Calculations on V2CuGa (Ama2) with r2SCAN-L (remark: doubtful) yield a DOS near E_F (about ±0.2 eV) of 0.909 states/eV per atom.
Experiment gives Cu3Se2 (P-421m) at ambient pressure a volume of 17.54 Å³/atom (diffraction). Calculations on Cu₃Se₂ (R32, #155) (at a pressure of 8 GPa) with r²SCAN yield a cell volume per atom of 15 Å3/atom.
With MGGAC, we obtain for WV₃S₂Se₆ (P3m1, #156) (lattice fixed to that of WMo₃S₂Se₆) a DOS near E_F (about ±0.4 eV) of 0.216 states/eV per atom, a spin polarization near the Fermi level of -3.35 % and a maximum atom-resolved spin moment of 1.143 μ_B.
Calculations on BaNiSn₂ (Cmcm, #63) with GGA-PBEsol yield a unit-cell parameter a of 4.736 Å, a lattice parameter b of 18.46 Å, a cell length c of 4.631 Å, a calculated density of 7.113 g/cc and a mean nearest-neighbour (NN) spacing of 2.788 Å.
With HSE, we obtain for KIBr₂ (P6₃/mmc, #194) a calculated minimum direct band gap of 2.881 eV.
Calculations on CdRu2P (Cmcm) with MACE-MPA-0 (machine-learned potential) (remark: doubtful: it relaxed to a cell whose proportions differ from the given one's by over 8%) yield a bulk modulus B_0 of 138 GPa.
Calculations on HgIrLi₂ (I4/mmm, #139) with AM05 yield an E_form of 0.0 eV/atom.
Calculations on Hf2Ta2Se7Te (Pm) with r2SCAN+D3(BJ) yield a unit-cell parameter a of 6.309 Å, a lattice parameter b of 3.640 Å, a cell length c of 12.67 Å, a calculated density of 7.986 g/cc, a mean nearest-neighbour (NN) spacing of 2.640 Å and a ∠(a, c) of the conventional cell of 90.03 deg.
With r2SCAN0, we obtain for TiSeS4 (P2/m) (-2.4% biaxial strain in the (100) plane) a calculated energy gap of 1.7 eV.
With revPBE0, we obtain for Ag₂ZnSiSeTe₃ (Cm, #8) a calculated minimum direct band gap of 1.633 eV.
Calculations on CO₂ (P4₂/mnm, #136) (at a pressure of 1 GPa) with r2SCAN+D3(BJ) yield a minimum optical phonon frequency ω_min at the Γ point (imaginary modes negative) of 118.2 cm^-1.
Calculations on HfFe₂In (P4/mmm, #123) (lattice fixed to that of TiFe₂In) with LDA (VWN) yield a DOS near E_F (about ±0.2 eV) of 1.143 states/eV per atom, an average band velocity magnitude at E_F of 1.799 10⁵ m/s, a spin polarization near the Fermi level of -60.64 % and a maximum atom-resolved spin moment of 0.456 μ_B.